Computed values

crystal, symmetry, system, functional, remark, result, measured
rocksalt lanthanum monosulfide, Fm-3m, -, DFT (LDA), without LO-TO splitting, highest-frequency Γ mode without LO–TO splitting 273 cm-1, -
beta-Ge3N4, P63/m, started as P63/m, DFT-PBEsol, -, volume 12.6 Å^3/atom, -
LiAsF6, R-3, +0.8% biaxial strain in the (0001) plane, DFT (r2SCAN), -, lattice constant c 12.98 angstrom; ⟨d_NN⟩ 1.776 angstrom; smallest first-neighbour distance of arsenic 1.743 angstrom; maximum distance from As to its first-shell neighbors 1.743 angstrom; (0001) out-of-plane strain -0.416 %, "unstrained LiAsF6 (R-3): a = 5.016, c = 13.028 Å (powder XRD)"
rhombohedral indium(III) oxide, R3m, -, GW (G0W0 from PBE), -, calculated electronic band gap 1.18 eV, "In2O3 (bixbyite, Ia-3): band gap 2.9 eV"
tetragonal Hg5S4Se, I-4m2, -, DFT (LDA), -, enthalpy of formation -0.33 eV per atom, -
MoPt2Si3, Pmc21, +2% uniaxial strain along [100], PET-OMat-S (machine-learned potential), -, strain-induced change in total energy 3.389 meV/atom; axial stress under uniaxial loading (tensile positive) 3.699 GPa, -
Pb2HfTiO6, R3m, -, SevenNet-l3i5 (machine-learned potential), -, relative energy vs. the P4/mmm polymorph -25.41 meV/atom, -
tetragonal SrGa4, I4/mmm, -, DFT-PBEsol, -, volume 20.5 Å^3/atom, volume 21.19 Å³/atom (diffraction)
hcp Zn, P63/mmc, at 15 GPa, DFT (r2SCAN), -, relative volume variation -14.48 %, -
rocksalt zirconium nitride, -, -, optB88-vdW, -, C44 114.8 GPa; Poisson's ratio (Voigt–Reuss–Hill average) 0.257; polycrystalline longitudinal sound velocity 7.943 km s⁻¹; transverse sound velocity v_t of the polycrystalline aggregate 4.540 km s⁻¹; Θ_D (elastic) 651.1 K, "C44 138 GPa (295 K, neutron scattering), Poisson's ratio 0.26, Debye temperature 515 K (calorimetric, heat capacity)"
cubic potassium hydride, Fm-3m, -, DFT (LDA), -, volume 20.5 Å^3/atom, volume 23.15 Å³/atom (diffraction)
orthorhombic GaAlSb2, Pmc2_1, -, DFT (LDA), doubtful: it includes the strain energy of another functional's geometry, enthalpy of formation -0.16 eV per atom, -
MnNi2GaSn, Pnma, -, DFT-PBE, -, volume 14.9 Å^3/atom, -
tetragonal Cu2GaAlTe4, I-4, -, DFT-PBEsol, -, volume 26.9 Å^3/atom, -
alpha-PbO2-type magnesium hydride, -, biaxially strained by +2% in the (001) plane, DFT-PBEsol, -, hole effective mass m_h* harmonically averaged over directions 0.934 m_e; strain-induced change in total energy 2.118 meV/atom; ⟨σ_∥⟩ (tension positive) 1.889 GPa, -
monoclinic PbGe5, C2/m, uniaxial [100] strain of +1.5%, DFT-PBEsol, -, average DOS within approximately ±0.4 eV of the Fermi level 0.211 states/eV per atom; axial stress under uniaxial loading (tensile positive) 1.174 GPa, -
trigonal Co5Ag6Ni, P3m1, -, DFT-PBE, -, average DOS within approximately ±0.4 eV of the Fermi level 0.907 states/eV per atom; spin polarisation near the Fermi level -58.55 %; largest on-site spin moment 1.856 μB, -
cubic K2AgFeF6, Fm-3m, -, DFT-PBE, not the ground state, a 8.737 angstrom; volumetric mass density 3.544 g cm⁻³; ⟨d_NN⟩ 2.238 angstrom; smallest first-neighbour distance of silver 2.399 angstrom; maximum distance from Ag to its first-shell neighbors 2.399 angstrom, -
Ba3RhNbO7, I4mm, +2.4% biaxial strain in the (100) plane, DFT-PBEsol, -, lattice constant c 21.82 angstrom; volumetric mass density 6.565 g cm⁻³; ⟨d_NN⟩ 2.177 angstrom; smallest first-neighbour distance of oxygen 1.927 angstrom; maximum distance from O to its first-shell neighbors 2.089 angstrom; (100) out-of-plane strain -1.378 %, -
trigonal InGaSe2, P-3m1, biaxially strained by -2.4% in the (0001) plane, DFT (LDA), -, volume 24.7 Å^3/atom, -
rhombohedral HfZrN2, R-3m, "-2.25% biaxial strain parallel to (0001), zero out-of-plane strain", DFT (r2SCAN), -, average DOS within approximately ±0.2 eV of the Fermi level 0.281 states/eV per atom; Fermi-surface average of v_F 8.976 10⁵ m/s, -
trigonal GeSi2, P-3m1, "under uniaxial strain of +2.4% in the [1-100] direction, other dimensions fixed", PET-MAD-S 1.6 (machine-learned potential), -, wavenumber of the lowest-lying optical phonon at the Brillouin zone centre (negative if imaginary) 76.12 cm-1, -
NbWCo4, F-43m, -, AM05, doubtful, net spin moment 0.00 Bohr magnetons per atom, -
tetragonal GeSi3O8, P-4m2, under 6 GPa pressure, HSE06@PBE, -, calculated smallest valence-to-conduction band gap at the same k-point 6.872 eV, -